Simulation summary

Cu2InAlO4 (space group C2/m) by GGA-PBE → theoretical band-gap energy 1.01 eV
HfSn3S3Se5 (space group Pm, No. 6) by HSE (remark: doubtful: the step to a band edge, which was taken from another method's bands, may not hold here) → theoretical band-gap energy 0.27 eV
Sc6MgCdC2 (space group Fm-3m, No. 225) by GGA-PBE → theoretical band-gap energy 0.00 eV
ordered Mg0.5Zn0.5O (space group P3m1, No. 156) by GW (G₀W₀@PBE) → theoretical band-gap energy 3.41 eV; vs observed: Mg0.5Zn0.5O (alloy, P63mc): band gap = 4.5 eV (film)
GaAl2N3 (space group P3m1, No. 156), +2% equibiaxial strain in (11-20) by GW (G₀W₀@PBE) → theoretical band-gap energy 3.76 eV; vs observed: GaAl2N3 (alloy, P63mc): band gap = 4.87 eV (film, optical transmittance and reflectance)
BaSrHfSnO6 (space group Pmmm, No. 47), uniaxial strain ε = -1.6% along [010] by HSE06@PBE → theoretical band-gap energy 5.39 eV
Sn3As4 (space group P-43m, No. 215) by PBE0 → theoretical band-gap energy 1.67 eV
GaAs (space group P6_3mc, No. 186), in the GaP lattice by SCAN → theoretical band-gap energy 1.21 eV; vs observed: unstrained GaAs (zincblende, F-43m): band gap = 1.5 eV
KLaSn2O6 (space group P4/mmm, No. 123), (110)-plane biaxial strain: +2%, cell clamped out of plane by PBEsol+SOC → theoretical band-gap energy 1.02 eV
Pb3HgSTe3 (space group P3m1, No. 156) by GGA-PBEsol → theoretical band-gap energy 0.00 eV
TiSe2O6 (space group P21/c), +0.8% biaxial strain in the (001) plane by PBE0 → theoretical band-gap energy 4.68 eV
SrGaAlTe4 (space group I222), on the lattice of BaGaAlTe4 by HSE06@PBE (remark: doubtful) → theoretical band-gap energy 1.42 eV
CoSe (space group P6_3/mmc, No. 194), uniaxial strain ε = -3.6% along [0001] by DFT-LDA → theoretical band-gap energy 0.00 eV
ordered GaTe0.25Se0.75 (space group P3m1, No. 156), +1% equibiaxial strain in (0001) by LDA+SOC (remark: doubtful: the gap is so narrow that the bands may be crossed or inverted) → theoretical band-gap energy 0.05 eV
BaCaHf2O6 (space group Pm, No. 6), uniaxial strain ε = +1.5% along [010] by HSE06@PBE → theoretical band-gap energy 5.27 eV
B2 NiAl, +0.8% equibiaxial strain in (111) by DFT-LDA → theoretical band-gap energy 0.00 eV; vs observed: unstrained NiAl (CsCl structure, Pm-3m): band gap = 0 eV (metallic, no gap)
L12 Fe3Pd by revPBE → theoretical band-gap energy 0.00 eV
FeNbO4 (space group F222, No. 22) by HSE → theoretical band-gap energy 2.66 eV; vs observed: FeNbO4 (alloy, Pbcn): band gap = 2.08 eV (photoelectrochemical spectral response)
ordered Si0.5Ge2.5N4 (space group Pm, No. 6), -0.75% equibiaxial strain in (001) by r²SCAN → theoretical band-gap energy 3.09 eV
AuInO2 (space group P6_3/mmc, No. 194) by r²SCAN → theoretical band-gap energy 0.28 eV
ordered MoSe0.5Te1.5 (space group P-6m2, No. 187), -2% equibiaxial strain in (0001) by HSE06@PBE → theoretical band-gap energy 0.74 eV
ordered MoSe1.5Te0.5 (space group P3m1, No. 156), at 4 gigapascals by DFT-LDA → theoretical band-gap energy 0.39 eV; vs observed: MoSe1.5Te0.5 (alloy, P63/mmc): optical gap = 1.42 eV (1 layer, photoluminescence peak)
Al3AsSb2 (space group P3m1), -2% biaxial strain in the (10-10) plane by PBE0@PBE → theoretical band-gap energy 1.64 eV
PbCdS2 (space group I4/mcm, No. 140) by revPBE → theoretical band-gap energy 0.20 eV